First-principles data

| Compound | Symmetry | System | Theory | Remark | Result | experiment |
|---|---|---|---|---|---|---|
| Cs2H2Te | C2/c | - | MS-PBEl | - | computed smallest direct gap 3.273 eV | - |
| HfSnS4 | P2/m, monoclinic | - | rVV10 | - | volume 23.3 Å³ per atom | - |
| C10H2I2O2S2 | P2_1/c, monoclinic | at p = 6 GPa | CHGNet 0.3.0+D3(BJ) (machine-learned potential) | - | volume 11.8 Å³ per atom | C10H2I2O2S2 (P21/c) at ambient pressure: volume 16.37 Å³/atom (93 K, diffraction) |
| Zr3PtNiCuAl3 | P-6, hexagonal | - | MACE-MPA-0 (machine-learned potential) | - | volume 16.9 Å³ per atom | - |
| 2H-WTe2 | - | ε = +1.5% along [11-20], all other strain components zero | r2SCAN+rVV10 | - | median energy of the optical transitions 3.521 eV; energy relative to the unstrained cell 2.332 meV/atom; uniaxial stress, positive in tension 1.941 GPa | - |
| Sc3TiO | Pm-3m, cubic | - | SevenNet-l3i5 (machine-learned potential) | not the ground state; without LO-TO splitting | highest zone-center phonon 213 cm⁻¹ | - |
| alpha-Mg2C3 | - | at p = 12 GPa | GGA-PBEsol | - | onset of strong absorption (10 per μm) 3.022 eV; reflectance at 589 nm 24.02 %; refractive index at 589 nm 2.923; extinction coefficient at 589 nm 0.000; refractive index at 193 nm 1.633; extinction coefficient at 193 nm 0.825 | - |
| ε-W2C | - | (11-20)-plane biaxial strain: -2% | r²SCAN | - | volume 12.2 Å³ per atom | - |
| ScAuTe2 | R-3m | - | MACE-MPA-0 (machine-learned potential) | without LO-TO splitting | highest zone-center phonon 193 cm⁻¹ | - |
| Sn2GePb | P-6m2 | +1.6% biaxial strain in the (10-10) plane, other dimensions held | SevenNet-0 (machine-learned potential) | - | energy relative to the unstrained cell 3.727 meV/atom; mean in-plane stress, positive in tension 1.000 GPa | - |
| NbRu3 | I4/mmm | -1.2% uniaxial strain along [001] | optB88-vdW | - | volume 14.8 Å³ per atom | - |
| Pd6NiAg | P4/mmm, tetragonal | ε = +1% along [001], all other strain components zero | GGA-PBEsol | - | mean distance to the nearest neighbour 2.691 Å; shortest distance from Ni to its first shell of neighbours 2.677 Å; longest distance from Ni to its first shell of neighbours 2.730 Å | - |